[r2SCAN+D4] β-germanium telluride: volume = 26.2 Å³ per atom; vs measured: volume 27.16 Å³/atom (diffraction)
[r²SCAN] L12 Fe3Ga (Pm-3m): volume = 12.1 Å³ per atom; vs measured: volume 12.45 Å³/atom (diffraction)
[r²SCAN] Zr2ZnIn3 (Cmmm): volume = 20.8 Å³ per atom
[r²SCAN] Ag2GaAlS4 (I-4): volume = 21.4 Å³ per atom
[r2SCAN+rVV10] zinc-blende cadmium selenide (F-43m): volume = 28.4 Å³ per atom; vs measured: CdSe (P63mc): volume 28.05 Å³/atom (diffraction)
[r²SCAN] Ti3TaC4 (Pm-3m): volume = 10.4 Å³ per atom
[r²SCAN] Pd6As (P4/mmm): volume = 15.6 Å³ per atom
[r²SCAN] Th2Co2Tl (Cmmm): volume = 21.6 Å³ per atom
[r²SCAN] MgHgSn2P4 (I-4): volume = 25.2 Å³ per atom
[r²SCAN] niobium monoxide (Pm-3m): volume = 12.5 Å³ per atom; vs measured: volume 12.44 Å³/atom (diffraction)
[r²SCAN] Pt3Al (Pm-3m): volume = 14.7 Å³ per atom
[r2SCAN+D4] skippenite (Bi2TeSe2) (R-3m): volume = 31.2 Å³ per atom; vs measured: volume 29.43 Å³/atom (diffraction)
[r²SCAN] HfCdZn4 (F-43m), no spin: volume = 16.2 Å³ per atom
[r²SCAN] TiTaSi (Fmmm): volume = 15.7 Å³ per atom
[r²SCAN] Sc2CuAl3 (R-3m): volume = 17.0 Å³ per atom
[r²SCAN] La8Ge5S (I-4): volume = 28.8 Å³ per atom
[r²SCAN] barite-type barium selenate: volume = 15.8 Å³ per atom; vs measured: volume 15.65 Å³/atom (diffraction)
[r²SCAN] Ni2Rh (Cmcm): volume = 11.9 Å³ per atom
[r²SCAN] HfTaC2 (R-3m): volume = 11.7 Å³ per atom
[r²SCAN] fergusonite yttrium niobate: volume = 12.3 Å³ per atom; vs measured: volume 12.22 Å³/atom (diffraction)
[r²SCAN] YFe2Si2 (I4/mmm): volume = 15.6 Å³ per atom
[r²SCAN] NdNiGe3 (Cmmm): volume = 18.7 Å³ per atom
[r²SCAN] chromium disilicide (I4/mmm): volume = 11.6 Å³ per atom; vs measured: CrSi2 (P6422): volume 12.02 Å³/atom (diffraction)
[r²SCAN] titanium monotelluride (P6_3/mmc): volume = 23.2 Å³ per atom; vs measured: volume 20.34 Å³/atom (diffraction)